tetragonal AgCd2Sn2 (space group No. 141)
functional: PBE
DOS within ~0.2 eV of E_F: 0.411 states/eV per atom

orthorhombic In3N4Y (space group No. 47)
functional: PBEsol
a-axis length: 3.339 Å
b-axis lattice constant: 4.754 Å
cell length c: 6.577 Å
volumetric mass density: 7.784 g/cm³
mean NN distance: 2.335 Å

L10 iron palladium, external pressure of 1.5 GPa
functional: EAM (force field)
volume per atom: 13.3 A^3/atom

tetragonal Fe4Si7Ti4 (space group No. 139)
functional: PBE
volume per atom: 13.0 A^3/atom

rhombohedral O3TiV (space group No. 161), -2.4% (11-20) biaxial strain
functional: PBE+U
net spin moment: 0.60 μB/atom

Al3BSb4 (space group P-43m), -3% uniaxial strain along [001], other dimensions held
functional: PBE
mean NN distance: 2.464 Å
shortest center-to-vertex distance in the Sb coordination polyhedron: 2.351 Å
longest center-to-vertex distance in the Sb coordination polyhedron: 2.658 Å

cubic Ag2O (space group Pn-3m)
functional: PBEsol
volume per atom: 17.4 A^3/atom
experiment: volume = 17.50 Å³/atom (diffraction)

trigonal AlGa2N4Sc (space group No. 156), external pressure of 16 GPa
functional: GW (G₀W₀@PBE)
calculated smallest direct gap: 4.043 eV

PbSrTi2O6 (space group Amm2)
functional: PBEsol
remark: doubtful: it includes the strain energy of another functional's geometry
ΔH_f: -2.78 eV/atom

tetragonal O6Ta2V (space group No. 136), collinear AFM, moments changing sign from one (001) plane to the next
functional: LDA (VWN)
remark: doubtful: it includes the strain energy of another functional's geometry
energy relative to the ferromagnetically initialized configuration: -55.93 meV per V atom

monoclinic Ge2O8SiSn (space group No. 3)
functional: PBE
volume per atom: 9.8 A^3/atom

S3SeSnTi, two-dimensional crystal, +3% equibiaxial in-plane strain
functional: PBEsol+SOC
DOS within ~0.2 eV of E_F: 0.194 states/eV per atom

CaBi2SnO6 (space group R-3), +1.5% biaxial strain in the (0001) plane, other dimensions held
functional: AM05
remark: doubtful
harmonic mean of the directional hole effective masses: 4.088 m_e

scheelite strontium tungsten oxide, -1.5% (001) biaxial strain
functional: HSE06@PBE
calculated electronic band gap: 6.29 eV

orthorhombic FeMnNi (space group No. 44), +2.4% (001) biaxial strain
functional: PBEsol
remark: doubtful
volume per atom: 10.5 A^3/atom

Hg2PBr, sheet
functional: PBEsol
mean NN distance: 2.559 Å
height difference Δz between the highest and lowest atoms: 3.958 Å
a-axis length: 4.308 Å
Hg-site bond distance averaged over the first neighbor shell: 2.478 Å

monoclinic CoNi2PtSi4 (space group No. 6), uniaxial [010] strain of +0.8%
functional: PBEsol
longest center-to-vertex distance in the Si coordination polyhedron: 2.599 Å
mean strain normal to the load axis: -0.325 %

MoS2Se2W, two-dimensional crystal
functional: PBE
lowest ω_opt(Γ) (< 0 if imaginary): 114.9 1/cm

orthorhombic ordered In0.5Ga0.5N (space group No. 59)
functional: PET-OMat-S (machine-learned potential)
ΔH_f: -0.02 eV/atom

rock-salt CaSe (space group Fm-3m)
functional: r²SCAN+D3(BJ)-ATM
one-third of the trace of the high-frequency dielectric tensor: 5.114
long-wavelength index of refraction (isotropic average): 2.261
birefringence Δn (n_e − n_o): 0.000
experiment: electronic permittivity = 5.1 (rock-salt), refractive index = 2.274 (B1, at 589 nm)

monoclinic AlN6Sc4Y (space group No. 12)
functional: r2SCAN
calculated electronic band gap: 0.61 eV

AlB3N4 (space group Amm2), at 1.5 GPa
functional: rVV10
volume per atom: 9.9 A^3/atom

hexagonal dilithium peroxide (space group No. 194), uniaxial [11-20] strain of -0.8%
functional: PBE
volume per atom: 8.3 A^3/atom
experiment: unstrained LiO (P63/mmc): volume = 8.47 Å³/atom (diffraction)

orthorhombic ordered W0.75Mo0.25S2 (space group No. 25), -0.8% (010) biaxial strain
functional: rev-vdW-DF2
harmonic mean of the directional hole effective masses: 0.676 m_e